Nb1 O6 Pb2 Sc1 (space group No. 38), V_O (q = 0) center (next to 1 Nb), periodic cell with 30 atoms by DFT-PBEsol => theoretical widest gap near the Fermi level 1.421 eV, theoretical gap between filled and empty levels 0.000 eV [measured: undoped Nb1 O6 Pb2 Sc1 (alloy, Pm-3m): band gap = 3.2 eV (optical absorption edge)]
InAl2N3 (space group P3m1), (11-20) surface, 9.8 Å film by DFT (LDA) => electron affinity 4.26 eV